Compound  Space group  Case  Functional  Remark  Result  experiment
MnFeCo6  P4/mmm  -  DFT (r2SCAN)  -  electronic DOS in a window of about ±0.2 eV centered on the Fermi energy 0.687 states/eV per atom; spin polarization around the Fermi energy -28.68 %; maximum local spin moment 2.914 μB  -
Mg2AuAg  Fm-3m  -  DFT-LDA  -  electronic DOS in a window of about ±0.2 eV centered on the Fermi energy 0.260 states/eV per atom; mean Fermi speed 12.89 10⁵ m/s  -
TiTaAl6  P4/mmm  -  DFT (r2SCAN)  -  electronic DOS in a window of about ±0.2 eV centered on the Fermi energy 0.255 states/eV per atom  -
monoclinic TaTe2  C2/m  -  r2SCAN+rVV10  -  electronic DOS in a window of about ±0.2 eV centered on the Fermi energy 0.328 states/eV per atom  -
MoSi2-type Au2Al  -  -2% uniaxial deformation along [001]  DFT (PBEsol)  -  electronic DOS in a window of about ±0.2 eV centered on the Fermi energy 0.251 states/eV per atom; mean Fermi speed 11.28 10⁵ m/s; strain energy 2.275 meV per atom; σ (uniaxial, tension positive) -1.956 GPa  -
EuFe2PAs  I4mm  -  WC  doubtful  electronic DOS in a window of about ±0.2 eV centered on the Fermi energy 0.843 states/eV per atom; spin polarization around the Fermi energy 37.57 %  -
BaCoOSe  Cmcm  -  DFT (PBEsol)  -  electronic DOS in a window of about ±0.2 eV centered on the Fermi energy 0.598 states/eV per atom; spin polarization around the Fermi energy -57.38 %; maximum local spin moment 2.234 μB  -
TaTiN  P4/nmm  +1% biaxial strain in the (100) plane  DFT (PBE)  -  electronic DOS in a window of about ±0.2 eV centered on the Fermi energy 0.969 states/eV per atom  -
LuYOsZn  F-43m  -  DFT (PBE)  -  electronic DOS in a window of about ±0.2 eV centered on the Fermi energy 0.577 states/eV per atom; mean Fermi speed 5.118 10⁵ m/s  -
TaVCN  Pmm2  -  DFT (PBE)  -  electronic DOS in a window of about ±0.2 eV centered on the Fermi energy 0.655 states/eV per atom; spin polarization around the Fermi energy -4.80 %; maximum local spin moment 0.108 μB  -
Pt2NiCu3  P-3m1  (0001)-plane biaxial strain: -2%  DFT (PBE)  -  electronic DOS in a window of about ±0.2 eV centered on the Fermi energy 0.759 states/eV per atom; spin polarization around the Fermi energy -47.83 %; maximum local spin moment 0.685 μB; strain energy 12.15 meV per atom; direction-averaged in-plane stress σ_ip (positive for tension) -7.785 GPa  -
HgSiSe3  Cm  pressure: 1.5 GPa  rVV10  -  electronic DOS in a window of about ±0.2 eV centered on the Fermi energy 0.079 states/eV per atom  -
InGeSbTe4  I-4m2  pressure: 2 GPa  DFT (PBEsol)  -  electronic DOS in a window of about ±0.2 eV centered on the Fermi energy 0.372 states/eV per atom  -
full-Heusler MnRh2Ge  -  -  DFT (PBE)  -  electronic DOS in a window of about ±0.2 eV centered on the Fermi energy 0.505 states/eV per atom; mean Fermi speed 3.855 10⁵ m/s; spin polarization around the Fermi energy 15.58 %; maximum local spin moment 3.695 μB  -
LiRuIn2  Fm-3m  -  DFT (PBEsol)  -  electronic DOS in a window of about ±0.2 eV centered on the Fermi energy 0.491 states/eV per atom; mean Fermi speed 6.479 10⁵ m/s; unscreened plasma energy averaged over polarisation directions 6.016 eV; directionally averaged resistivity–mean free path product 9.734 10⁻¹⁶ Ω m²  -
ScHf5  P-62m  pressure: 2 GPa  DFT-LDA  -  electronic DOS in a window of about ±0.2 eV centered on the Fermi energy 0.663 states/eV per atom  -
SiC  I-4m2  +2% biaxial strain in (001), no Poisson relaxation  GFN1-xTB (tight binding)  -  electronic DOS in a window of about ±0.2 eV centered on the Fermi energy 0.327 states/eV per atom; strain energy 8.780 meV per atom; direction-averaged in-plane stress σ_ip (positive for tension) 5.792 GPa  -
HfPd  Pm-3m  -  DFT (PBEsol)  -  electronic DOS in a window of about ±0.2 eV centered on the Fermi energy 0.904 states/eV per atom; mean Fermi speed 5.586 10⁵ m/s  -
TiMoN2  Pmm2  -  rSCAN  -  electronic DOS in a window of about ±0.2 eV centered on the Fermi energy 0.060 states/eV per atom  -
NiFe  P4mm  -1.5% biaxial strain in the (001) plane  DFT (r2SCAN)  -  electronic DOS in a window of about ±0.2 eV centered on the Fermi energy 0.710 states/eV per atom; spin polarization around the Fermi energy -61.00 %; maximum local spin moment 3.070 μB  unstrained NiFe (alloy, Fm-3m): ordered moment = 2.6 μB (for Fe, neutron diffuse scattering)
Cr2PAs  P-6m2  at 6 GPa  DFT (PBEsol)  -  electronic DOS in a window of about ±0.2 eV centered on the Fermi energy 0.761 states/eV per atom; spin polarization around the Fermi energy 16.92 %; maximum local spin moment 1.825 μB  -
SnGe  I-4m2  (110)-plane biaxial strain: -0.5%  DFT (PBEsol)  -  electronic DOS in a window of about ±0.2 eV centered on the Fermi energy 0.454 states/eV per atom; mean Fermi speed 12.28 10⁵ m/s  -
BaCaCr2O6  P4/mmm  NSP calculation  r2SCAN+rVV10  -  electronic DOS in a window of about ±0.2 eV centered on the Fermi energy 0.598 states/eV per atom  -
Zr2CN  R-3m  -  DFT (PBEsol)  -  electronic DOS in a window of about ±0.2 eV centered on the Fermi energy 0.255 states/eV per atom; mean Fermi speed 8.240 10⁵ m/s  -
HfNbNi6  P-6m2  -  DFT (PBE)  -  electronic DOS in a window of about ±0.2 eV centered on the Fermi energy 0.583 states/eV per atom  -
Pd3AgSn  R3m  -  DFT (PBEsol)  -  electronic DOS in a window of about ±0.2 eV centered on the Fermi energy 0.902 states/eV per atom  -
Lu6ZnInC2  P4/mmm  [001], [110] shear strain component = +2.25%  SCAN  -  electronic DOS in a window of about ±0.2 eV centered on the Fermi energy 0.630 states/eV per atom  -
Cu2MgSiO4  P-3m1  pressure: 6 GPa  r2SCAN+D4  doubtful  electronic DOS in a window of about ±0.2 eV centered on the Fermi energy 0.273 states/eV per atom  -
orthorhombic IrSi  -  -  DFT (PBE)  -  electronic DOS in a window of about ±0.2 eV centered on the Fermi energy 0.386 states/eV per atom  -
YSe  Fm-3m  in the unit cell of YS  optB88-vdW  -  electronic DOS in a window of about ±0.2 eV centered on the Fermi energy 0.427 states/eV per atom; mean Fermi speed 9.604 10⁵ m/s  -
Ni2Al  P-3m1  -  DFT (PBEsol)  -  electronic DOS in a window of about ±0.2 eV centered on the Fermi energy 0.568 states/eV per atom  -
Co2GaAl  P4/mmm  +1.6% biaxial strain in (100), no Poisson relaxation  optB88-vdW  -  electronic DOS in a window of about ±0.2 eV centered on the Fermi energy 0.577 states/eV per atom; mean Fermi speed 2.428 10⁵ m/s; strain energy 6.951 meV per atom; direction-averaged in-plane stress σ_ip (positive for tension) 5.696 GPa  -